wurtzite indium(III) nitride, (0001)-plane biaxial strain: -3% | PBE+D4 | total energy per atom referenced to zero strain: 22.61 meV/atom | average in-plane stress (tensile positive): -7.862 GPa
sphalerite-type cadmium(II) telluride | PET-OMAD-S (machine-learned potential) | volume per atom: 34 Å³/atom; vs measured: volume = 34.01 Å³/atom (diffraction)
CSi3 [R3m] | LDA | N(E) within ~0.2 eV of E_F: 0.227 states/eV per atom | ⟨v_F⟩: 8.259 10⁵ m/s
TaNb2CN2 [P-6m2] | PET-MAD-S 1.6 (machine-learned potential) | modulus of rigidity (Hill average): 196.7 GPa | Hill-averaged Young's modulus: 473.5 GPa | C11: 525.7 GPa | C12: 140.3 GPa | C13: 91.65 GPa | C33: 711.1 GPa
SnGeSSe [R3m] | PET-OMat-S (machine-learned potential) | C44: 27.47 GPa | Poisson's ratio (Voigt–Reuss–Hill average): 0.246 | longitudinal wave speed c_L in a polycrystal: 3.494 km s⁻¹ | transverse sound velocity v_t of the polycrystalline aggregate: 2.027 km s⁻¹ | elastic-constant Debye temperature T_D: 229.9 K
body-centered cubic molybdenum, under 2.5 GPa | PBE | N(E) within ~0.2 eV of E_F: 0.630 states/eV per atom | ⟨v_F⟩: 7.812 10⁵ m/s | modulus of rigidity (Hill average): 120.8 GPa | Hill-averaged Young's modulus: 315.6 GPa | C11: 475.3 GPa | C12: 169.9 GPa; vs measured: Mo (Im-3m) at ambient pressure: shear modulus = 117 GPa (297 K), Young's modulus = 320 GPa (fiber), C11 = 463.7 GPa (single crystal, 273 K); Mo (bcc, Im-3m) at ambient pressure: C12 = 176 GPa (single crystal, 298 K)
Li2AlZn [F-43m], 1/1 SL | PBE+D4 | volume per atom: 14 Å³/atom
B4 zinc(II) oxide, +1.6% (0001) biaxial strain, out-of-plane dimension fixed | PBE | directional harmonic mean hole mass ⟨1/m_h*⟩⁻¹: 0.446 m_e; vs measured: unstrained ZnO (wurtzite, P63mc): hole mass = 0.59 m_e (single value)
In2AlP2Sb [P3m1] | PBEsol | C44: 23.03 GPa | Poisson's ratio (Voigt–Reuss–Hill average): 0.303 | H_V (empirical estimate): 4.052 GPa | longitudinal wave speed c_L in a polycrystal: 4.534 km s⁻¹ | transverse sound velocity v_t of the polycrystalline aggregate: 2.410 km s⁻¹ | elastic-constant Debye temperature T_D: 269.4 K
Ta2MoN3 [P-6] | PBEsol | volume per atom: 11 Å³/atom
rocksalt scandium monoselenide [Fm-3m] | PET-OMAD-S (machine-learned potential) | modulus of rigidity (Hill average): 41.83 GPa | Hill-averaged Young's modulus: 109.5 GPa | C11: 229.2 GPa | C12: 28.78 GPa | C44: 21.14 GPa | max. Γ phonon freq. (computed cell): 249.5 1/cm
Mg2Ni3B [R-3m], lattice fixed to that of Mg2Ni3P | PBEsol | N(E) within ~0.2 eV of E_F: 0.533 states/eV per atom | Drude plasma energy ħω_p averaged over directions: 3.638 eV | intraband plasma frequency ω_p (E ∥ ab): 2.868 eV | unscreened plasma frequency along c: 4.822 eV | direction-averaged resistivity scaling figure of merit (ρ_0λ): 14.04 10⁻¹⁶ Ω m² | (ρλ)_ab: 21.00 10⁻¹⁶ Ω m²